Simulation summary

crystal, space group, case, lab value, method, remark, result
cubic La3AlO (lanthanum aluminum oxide), Pm-3m, -, -, r2SCAN+rVV10, -, modulus of elasticity in shear 42 GPa; Young's modulus (Y) 106 GPa
monoclinic Zn2CoTa2O8 (zinc cobalt tantalum oxide), C2/c, -, -, r2SCAN+U, -, density 7.73 g/cm³; decomposition energy ΔEd (compound minus competing phases) 12 meV atom⁻¹
hexagonal GaAl2N3 (gallium aluminum nitride), P6_1, -, -, DFT-r2SCAN, -, modulus of elasticity in shear 126 GPa; Young's modulus (Y) 314 GPa
orthorhombic RuOsTe4 (ruthenium osmium telluride), P2_12_12, (1 0 2) surface plane, -, r2SCAN+rVV10, -, surface energy 1.1 J/m2
trigonal Hf3GaPbB3 (hafnium gallium lead boride), P321, (0001) surface plane, -, DFT-r2SCAN, "on (0001), O next to Ga, H to Pb", "r2SCAN activation energy for H2O dissociation from the gas phase 0.55 eV; dissociation barrier of adsorbed H2O (r2SCAN) 0.98 eV; ETS for H2O dissociation in r2SCAN 0.55 eV; EFS(H2O dissociation, adjacent fragments, r²SCAN) 0.10 eV"
Ag2MgCdI6, R3, ion: Mn2+, -, "r2SCAN+U, scaled to measurement", -, Eem(Mn²⁺) from r²SCAN+U 1.81 eV
Fe4SiSb2, I4/mcm, -, -, DFT-r2SCAN, -, maximum on-site magnetic moment 2.34 μ_B; spontaneous magnetization 0.95 T; magnitude of the spin polarization at the Fermi level 41 %; energy by which FM order is favored over the best competing order 11 meV per magnetic atom
rhombohedral Ti4GeC2O, R-3m, -, -, DFT-r2SCAN, -, net spin moment 0.0 μB/atom
monoclinic Sr3Sn4As4 (strontium tin arsenide), C2/m, -, -, r2SCAN+rVV10, -, net spin moment 0.0 μB/atom
tetragonal Zr4Ge3Si5, I-4m2, -, -, DFT-r2SCAN, -, modulus of elasticity in shear 92 GPa; Young's modulus (Y) 221 GPa
monoclinic Mo2S3 (molybdenum sesquisulfide), P2_1/m, -, -, DFT-r2SCAN, the magnetic order is undecided, net spin moment 0.0 μB/atom
Sr2TaN3, Cmc21, -, Sr2TaN3 (C2/c): volume = 17.68 Å³/atom (diffraction), DFT-r2SCAN, -, atomic volume 19 Å³ per atom